- ZrTaC2 [R-3m], (10-10) surface, 5.6 Å film: PBEsol average nearest-neighbor distance 2.072 Å, slab thickness between the outermost nuclei 4.435 Å, shortest interatomic distance 1.989 Å
- Rb4HCl3 [P4/mmm], (110) surface, 6.5 Å film: PBEsol conduction band minimum below the vacuum level 0.93 eV
- zirconium carbosulfide MAX phase [P63/mmc, No. 194], N dopant on a C site, 1 in 8: PBE substitutional energy -1.10 eV
- Sn2GeSi [P3m1, No. 156]: LAK density of states N(E) averaged over approximately E_F ± 0.4 eV 0.099 states/eV per atom
- hafnium zirconium nitride HfZrN2 [I41/amd, No. 141]: LDA density of states N(E) averaged over approximately E_F ± 0.2 eV 0.300 states/eV per atom
- intermetallic Al3Zn(111) [Pm-3m, No. 221], 13.9 Å film: LDA calculated band gap 0.00 eV
- Fe3GeC [Pm-3m, No. 221]: LAK density of states N(E) averaged over approximately E_F ± 0.4 eV 0.643 states/eV per atom
- In5AlAs5P [Pmm2, No. 25]: r2SCAN enthalpy of formation -0.42 eV/atom
- Y2Bi2Se3Te3 [Cm, No. 8], atomically thin sheet, 1 layer: PBE+D3(BJ) energy of cleavage 0.45 J/m2
- indium gallium antimonide InGaSb2 [P3m1, No. 156], (11-20) slab, 6.7 Å film: PBEsol calculated min. direct gap 0.933 eV; vs experiment: bulk Ga0.5In0.5Sb (alloy, F-43m): band gap = 0.34 eV
- In4Ga2P3As3 [P1, No. 1], neutral Ga-on-As antisite (next to 3 Ga and 1 In), 24-atom cell, from the pure elements: r2SCAN (remark: doubtful) energy of formation 1.94 eV
- bismuth gallium oxide BiGaO3 [R3c, No. 161]: r2SCAN+rVV10 (remark: doubtful: it includes the strain energy of another functional's geometry) enthalpy of formation -1.78 eV/atom
- intermetallic LaCoAl4(001) [Pmma, No. 51], 6.9 Å film: PET-OMat-S (machine-learned potential) E_surf 0.95 J/m2
- HfZrSiGeO8 [I-4m2, No. 119], neutral O vacancy (next to 1 Ge), 36-atom cell, from the pure elements: SevenNet-0 (machine-learned potential) energy of formation 3.75 eV
- orthorhombic perovskite SRO: r2SCAN magnetic moment 0.40 μB per atom; vs experiment: saturation moment per atom = 0.32 μB
- strontium zirconium oxide SrZrO2 [R3m, No. 160], (11-20) slab, 7.3 Å film: PBEsol (remark: doubtful: the gap is so narrow that the bands may be crossed or inverted) calculated band gap 0.06 eV
- BN (boron nitride) [F-43m, No. 216], (110) slab, 7.7 Å film: MS2 (remark: doubtful: it includes the strain energy of another functional's geometry) E_surf 3.07 J/m2
- barium iron selenide BaFe2Se3 [Pnma, No. 62], (001) slab, 8.9 Å film: SevenNet-0 (machine-learned potential) (remark: not the ground state) E_surf 0.42 J/m2
- W4Mo [C2/m]: optB88-vdW (remark: doubtful: it includes the strain energy of another functional's geometry) enthalpy of formation 0.00 eV/atom
- niobium molybdenum arsenide NbMoAs2 [P21/m, No. 11], (010) slab, 3.5 Å film: LDA vacuum work function 4.98 eV
- GaSb [P4/mmm], (110) surface, 5.8 Å film: PBE E_surf 0.23 J/m2
- Bi4S3Te3 [C2/m, No. 12]: PBE+D3(BJ) calculated band gap 0.00 eV; vs experiment: Bi2Te1.5S1.5 (alloy, R-3m): band gap = 0.2 eV (ARPES at 10-80 K)
- tin germanide Sn3Ge2 [Cm, No. 8], neutral Sn vacancy (site 2 of 6), 30-atom cell, Ge-rich: r2SCAN (remark: doubtful: it includes the strain energy of another functional's geometry) energy of formation 1.38 eV
- Cu3TeS3Cl [R3m, No. 160], O dopant on a Cl site, under +0.8% of biaxial strain in the (0001) plane, 1 in 4: PBE lattice parameter a 7.497 Å, cell length c 10.02 Å, mean distance between the dopant and its 3 nearest neighbours 1.983 Å, volume change per atom -2.355 %
- Na2BrF(110) [P4/mmm, No. 123], 14.0 Å film: rSCAN conduction band minimum below the vacuum level 1.75 eV
- BiTaO4 (bismuth tantalate) [I41/amd, No. 141]: PBEsol calculated band gap 2.75 eV; vs experiment: BiTaO4 (phase not stated): band gap = 2.7 eV
- indium lead telluride InPbTe2 [R-3m, No. 166]: PBE enthalpy of formation -0.32 eV/atom
- zinc cadmium sulfide ZnCd3S4 [P-43m, No. 215]: PBEsol ρ 4.760 g cm⁻³, average nearest-neighbor distance 2.405 Å, lattice parameter a 5.700 Å, mean interatomic distance between cadmium and its 4 nearest neighbouring atoms 2.514 Å, mean interatomic distance between zinc and its 4 nearest neighbouring atoms 2.340 Å
- strontium hafnium tin oxide Sr2HfSnO6 [C2/m, No. 12], Pb dopant on a Sn site, 1 in 4: PBEsol substitutional energy 2.95 eV
- chromium iron oxide CrFeO3 [R-3, No. 148], Ni dopant on a Fe site, 1 in 8: r2SCAN substitutional energy 1.46 eV
- CoNiSi4 [P4/mmm]: PBE lattice parameter a 3.821 Å, cell length c 5.374 Å, ρ 4.867 g cm⁻³, average nearest-neighbor distance 2.328 Å, shortest interatomic distance 2.323 Å
- intermetallic CoCuAl2 [Pmn21, No. 31]: PBEsol enthalpy of formation -0.32 eV/atom